First-principles data

We ran GLLB-SC on InAlP<sub>2</sub> (P3m1) (under biaxial strain of +1.6% in the (0001) plane, other dimensions fixed) and found that its electron band mass is 0.21 m0.
When SrSn3Te4 (Pm-3m) is calculated with DFT (PBEsol), the density is 6.089 g/cc, the ⟨d<sub>NN</sub>⟩ is 3.192 Å, the a is 6.384 Å, the average distance d<sub>avg</sub> from Sn to the 6 nearest atoms is 3.192 Å and the average distance d<sub>avg</sub> from Sr to the 6 nearest atoms is 3.192 Å.
We ran DFT (PBEsol) on AgCuSb<sub>2</sub> (P-3m1) and found that its minimum optical phonon frequency ω<sub>min</sub> at the Γ point (imaginary modes negative) is 73.90 cm^-1, its e-ph resistivity at 300 K (I ∥ ab) is 14.48 uOhm cm, its phonon-limited electrical resistivity ρ<sub>c</sub> at 300 K is 17.96 uOhm cm, its dimensionless electron–phonon coupling λ<sub>el</sub>-ph is 0.684 and its electron MFP at 300 K is 7.069 nm.
We ran DFT (PBEsol) on cooperite (platinum(II) sulfide) (at 12 GPa) and found that its theoretical VBM–CBM gap is 0.51 eV. In the lab, PtS (tetragonal, B17, P42/mmc) at ambient pressure shows an optical gap of 0.8 eV (polycrystal).
When Sr<sub>3</sub>CaO<sub>4</sub> (Pm-3m) is calculated with PET-OMAD-S (machine-learned potential), the atomic volume is 16.1 Å^3/atom.
We ran DFT (PBEsol) on NaLi<sub>2</sub>Y<sub>3</sub>S<sub>6</sub> (C2/m) and found that its direction-averaged hole mass m<sub>h</sub> (harmonic mean) is 0.876 m0, its G<sub>VRH</sub> is 32.08 GPa, its modulus of elasticity (Hill average) is 79.40 GPa, its maximum zone-centre phonon frequency ω<sub>max</sub> of the modelled cell is 290.7 cm^-1, its NaYS<sub>2</sub>–LiYS<sub>2</sub> mixing energy (R-3m endmembers as reference) is 10.25 meV atom⁻¹ and its Poisson's ratio (Voigt–Reuss–Hill average) is 0.238.
We ran rigid-ion Morse (force field) on wurtzite zinc oxide and found that its atomic volume is 11.6 Å^3/atom. As measured, it has a volume of 11.90 Å³/atom (293 K, diffraction).
When wurtzite gallium nitride (P6<sub>3</sub>mc) is calculated with GFN1-xTB (tight binding), the atomic volume is 13.0 Å^3/atom. When it is measured, the volume is 11.52 Å³/atom (diffraction).
We ran DFT (PBEsol) on ZrAg<sub>2</sub>Cd (Fm-3m) and found that its density is 9.441 g/cc, its ⟨d<sub>NN</sub>⟩ is 2.883 Å, its a is 6.657 Å and its mean distance d<sub>avg</sub> of the 8 nearest atoms from the Zr site is 2.883 Å.
We ran PET-OMAD-S (machine-learned potential) on Ca<sub>3</sub>PbS<sub>4</sub> (Pm-3m) and found that its bulk modulus B<sub>0</sub> is 59 GPa.
We ran r2SCAN meta-GGA on gallium (Cmce) (at 10 GPa) and found that its minimum optical phonon frequency ω<sub>min</sub> at the Γ point (imaginary modes negative) is 84.66 cm^-1.
We ran DFT (PBEsol) on ScAlN<sub>2</sub> (P3m1) and found that its atomic volume is 12.3 Å^3/atom.
When YAlN<sub>2</sub> (P3m1) (at 3 GPa) is calculated with DFT (PBEsol), the a is 3.433 Å, the c is 5.407 Å, the density is 4.331 g/cc, the ⟨d<sub>NN</sub>⟩ is 1.966 Å, the shortest N–X distance (X in the first shell) is 1.848 Å and the largest N–ligand distance in the first coordination shell is 2.038 Å.
When CsCl-type TiRu is calculated with LDA (VWN), the density of states within about 0.2 eV of the Fermi energy is 0.276 states/eV per atom and the avg. Fermi velocity v<sub>F</sub> is 6.669 10⁵ m/s.
When GaAlP<sub>2</sub> (P-4m2) is calculated with vdW-DF-C09, the electron band mass is 0.43 m0.
When GaCuS<sub>2</sub> (P3m1) is calculated with BLYP, the formation enthalpy is -0.44 eV per atom.
We ran DFT (PBEsol) on zinc-blende aluminum arsenide (F-43m) (at 8 GPa) and found that its bulk modulus B<sub>0</sub> is 104 GPa. Experimentally, AlAs (zincblende, F-43m) at ambient pressure has a bulk modulus of 74.4 GPa.
We ran DFT-LDA on sodium indate (R-3m) and found that its theoretical VBM–CBM gap is 1.95 eV. In experiments on it, the band gap is 3.9 eV (powder).
When NbMoN (P3m1) is calculated with r2SCAN meta-GGA, the formation enthalpy is -0.51 eV per atom.
We ran MACE-MPA-0 (machine-learned potential) on CaP<sub>6</sub> (Pm-3m) and found that its atomic volume is 24.8 Å^3/atom.
We ran HSE06@PBE on NaNCO (R3m) (at 7.5 GPa) and found that its theoretical minimum vertical band gap is 6.361 eV.
When BeHg<sub>3</sub>S<sub>4</sub> (P-43m) is calculated with DFT (PBEsol), the direction-averaged hole mass m<sub>h</sub> (harmonic mean) is 0.862 m0, the G<sub>VRH</sub> is 22.95 GPa, the modulus of elasticity (Hill average) is 61.87 GPa, the maximum zone-centre phonon frequency ω<sub>max</sub> of the modelled cell is 479.8 cm^-1, the HgS–BeS mixing energy (F-43m endmembers as reference) is 44 meV atom⁻¹ and the Poisson's ratio (Voigt–Reuss–Hill average) is 0.348.
When NaCl-type barium oxide is calculated with DFT (PBEsol) (remark: doubtful; without LO-TO splitting), the ω<sub>max</sub>(Γ) is 95 cm^-1. As measured, it has a highest zone-centre phonon of 146 cm⁻¹ (infrared TO mode).
When cubic Laves phase HfZn<sub>2</sub> (under biaxial strain of -0.8% in the (001) plane) is calculated with revPBE, the density of states within about 0.2 eV of the Fermi energy is 1.139 states/eV per atom, the strain-induced change in total energy is 1.316 meV atom⁻¹ and the ⟨σ<sub>∥</sub>⟩ (tension positive) is -1.613 GPa.